- silver bismuth tungstate (AgBiW₂O₈) in I4̄: DFT (r2SCAN) ΔEf -1.87 eV per atom
- thallium(I) orthoborate (Tl₃BO₃) in P6₃/m: DFT (PBE) ΔEf -1.33 eV per atom
- KCd4Pb in Cmcm: DFT (r2SCAN) net magnetic moment μ 0.00 μB/atom
- RbTl₃Te₄ in C2/m: DFT (PBEsol) net magnetic moment μ 0.00 μB/atom
- Sr₂FeH₆ in Fm3̄m: hybrid DFT (HSE06) calculated lowest direct bandgap 3.78 eV
- caesium tetrafluoroborate (CsBF₄) in F4̄3m: DFT (PBE) atomic volume 20.4 Å³ per atom [expt.: CsBF4 (Pnma): volume = 18.12 Å³/atom (diffraction)]
- CaSnP₂Se₆ in P2₁: r2SCAN+rVV10 atomic volume 25.1 Å³ per atom
- RhIrBe₂ in Fm3̄m: DFT (r2SCAN) ΔEf -0.61 eV per atom